CuPt-ordered Ga2AsSb | GGA-PBE | C44: 29.68 GPa | Poisson's ratio νH in the Hill approximation: 0.237 | hardness (Vickers, empirical estimate): 4.917 GPa | longitudinal sound velocity vl (polycrystalline): 4.263 km/s | isotropic aggregate VS: 2.504 km/s | Debye temperature from elastic constants: 275.9 K
tetragonal Eu2Ir3Zn10 (P4/mbm) | PBE+U | maximum site-projected spin moment: 6.710 μB
orthorhombic CoNi4Si10 (Immm), +2% isotropic strain within the (010) plane | GGA-PBEsol | lattice constant a: 3.872 Å | b: 5.222 Å | length of lattice vector c: 19.34 Å | ρ_calc: 4.878 g/cc | average distance from each atom to its closest neighbor: 2.317 Å | shortest Si–X distance (X in the first shell): 2.304 Å
orthorhombic GeSi2C2Sn (Imm2) | PET-MAD-S 1.6 (machine-learned potential) | volume: 14.9 A^3/atom
rhombohedral CaInAlO4 (R3m) | GGA-PBE | calculated direct band gap: 2.505 eV
monoclinic Ga3AlO6 (Cm), -1.5% isotropic strain within the (010) plane | revPBE | CBM effective mass: 0.28 mₑ
monoclinic PtPdCo2Si4 (Pm), -3% strain along the [010] axis, no transverse cell relaxation | GGA-PBE | DOS at EF: 0.281 states/eV per atom | E_strain: 8.818 meV/atom | uniaxial stress (tension positive): -6.914 GPa
BP (P-6m2) | r2SCAN+rVV10 | lowest Γ-point phonon frequency excluding acoustic modes (imaginary reported as negative): 42.44 cm⁻¹
cassiterite (SnO2) | DFT-LDA | formation energy from the elements: -1.91 eV/atom; vs measured: formation enthalpy = -580.7 kJ/mol (tetragonal, 298 K)
cubic Na3AsS4 (I-43m), at the lattice parameters of Na3PS4 | DFT-LDA | polycrystalline shear modulus in the Voigt-Reuss-Hill approximation: 15.56 GPa | Hill-averaged Young's modulus: 40.79 GPa | C11: 63.52 GPa | C12: 22.15 GPa | C44: 12.84 GPa
rhombohedral Hf2Zr2GeO10 (R-3m) | AM05 (remark: doubtful: it includes the strain energy of another functional's geometry) | formation energy from the elements: -2.99 eV/atom
monoclinic Sc3AlN4 (C2/m), -2.4% equibiaxial strain in (001), other strain components zero | GGA-PBEsol | average distance from each atom to its closest neighbor: 2.113 Å | shortest Sc–X distance (X in the first shell): 2.142 Å | longest Sc–X distance (X = first-shell neighbor): 2.229 Å
hexagonal GaNbC2 (P6_3mc) | RPBE (remark: doubtful: the gap is so narrow that the bands may be inverted) | direction-averaged hole mass mh (harmonic mean): 0.702 mₑ
B11 TiAg (P4/nmm) | GGA-PBE (remark: doubtful) | mean Fermi speed: 2.596 10⁵ m/s
rhombohedral InGaAl2P4 (R3m), +1.5% equibiaxial strain in (10-10), other strain components zero | PBE+D3 | E_strain: 5.614 meV/atom | average in-plane stress (σxx + σyy)/2 (tensile > 0): 2.603 GPa
willemite-II Si3N4 | PET-OMat-S+D3(BJ) (machine-learned potential) | formation energy from the elements: -1.21 eV/atom; vs measured: Si3N4 (β, P63): formation enthalpy = -827.8 kJ/mol
Ag (Cmcm) | GGA-PBEsol (remark: doubtful) | energy relative to fcc: 115.4 meV/atom
orthorhombic Ti2NbVO8 (Immm), -2.4% equibiaxial strain in (010), other strain components zero | GGA-PBEsol | magnetic moment: 0.16 μB/atom
stishovite (SiO2) (P4_2/mnm) | r2SCAN+D3(BJ) | calculated direct band gap: 6.442 eV; vs measured: optical gap = 8.75 eV (single crystal, 290 K, optical absorption threshold)
cubic SrZrO3 (Pm-3m) | optB88-vdW | calculated direct band gap: 3.602 eV
GaAlPSb (R3m), -0.75% biaxial strain in the (0001) plane | GGA-PBEsol | E_strain: 1.112 meV/atom | average in-plane stress (σxx + σyy)/2 (tensile > 0): -0.997 GPa
hexagonal Cu12AlZnBi2 (P-6m2), uniaxial [11-20] strain of -0.8% | PET-MAD-S 1.6 (machine-learned potential) | E_strain: 0.199 meV/atom | uniaxial stress (tension positive): -0.571 GPa
tetragonal K2PbSnBr6 (P4/mmm) | PET-OMat-S (machine-learned potential) | volume: 41.4 A^3/atom
cubic NiSi2 (Fm-3m), external pressure of 8 GPa | GGA-PBE | DOS near EF (about ±0.2 eV): 0.292 states/eV per atom | mean Fermi speed: 6.501 10⁵ m/s | ħω_p (directional average): 5.493 eV | direction-averaged resistivity scaling figure of merit (ρ0λ): 13.02 10⁻¹⁶ Ω m²; vs measured: NiSi2 (Fm-3m) at ambient pressure: plasma energy = 4.6 eV (Drude fit to optical constants)